compound & space group & expt. & method & mean atomic volume [A^3/atom] \\
\hline
Tl2Ca2Pb2Mg3Ge4S16 & I-42d, No. 122 & - & HSE06 hybrid DFT & 24.1 \\
Zr2TiCu3 & P63/mmc, No. 194 & - & r2SCAN meta-GGA & 16.0 \\
CrFeB8 & P21212, No. 18 & - & r2SCAN meta-GGA & 7.3 \\
anti-ThCr2Si2-type La2BiO2 & - & - & r2SCAN meta-GGA & 23.7 \\
Zr2Nb2Zn & R-3m, No. 166 & - & r2SCAN meta-GGA & 19.4 \\
ThMgAsN & P4/nmm, No. 129 & - & HSEsol & 19.5 \\
CaFe2Co2 & I4/mmm & - & r2SCAN meta-GGA & 15.9 \\
TiTaIrPtGe2 & R3m & - & HSE06 hybrid DFT & 17.6 \\
Al4Si3O12 & C2/m, No. 12 & - & HSE06 hybrid DFT & 8.8 \\
beta-gold monoselenide & C2/m, No. 12 & volume 23.02 Å³/atom (diffraction) & rev-vdW-DF2 & 23.3 \\
Rb2YF5 & Pnma, No. 62 & - & r2SCAN meta-GGA & 17.8 \\
ZnSb2Te & R3m, No. 160 & - & HSE06 hybrid DFT & 31.7 \\
lithium niobate (LiNbO3) & Pna21, No. 33 & LiNbO3 (R3c): volume 10.62 Å³/atom (293 K, diffraction) & r2SCAN meta-GGA & 10.7 \\
CaHf6TiCo6PtSb7As & R3m & - & r2SCAN meta-GGA & 19.2 \\
Cu2TiTe3 & C2221, No. 20 & Cu2TiTe3 (C2/m): volume 23.34 Å³/atom (diffraction) & r2SCAN+rVV10 & 26.3 \\
ZnAlSiN3 & Cm, No. 8 & - & r2SCAN meta-GGA & 10.3 \\
NaLiTe & Pnma, No. 62 & volume 25.07 Å³/atom (diffraction) & r2SCAN+rVV10 & 24.1 \\
Cu4ZnGa4Al3 & P-43m, No. 215 & - & r2SCAN meta-GGA & 15.5 \\
CdTe2 & Cc & - & r2SCAN+rVV10 & 34.9 \\
scandium tantalate (ScTaO4) & Cmmm, No. 65 & - & r2SCAN+U & 11.9 \\
CsLi2Tl2ScF8 & P-3m1, No. 164 & - & r2SCAN meta-GGA & 16.6 \\
Ca2ScO3 & Immm, No. 71 & - & r2SCAN meta-GGA & 12.6 \\
GaSi2Se & P-3m1, No. 164 & - & r2SCAN+rVV10 & 22.4 \\
α-strontium cyanamide & - & SrCN2 (R-3m): volume 17.12 Å³/atom (293 K, diffraction) & HSEsol & 16.3 \\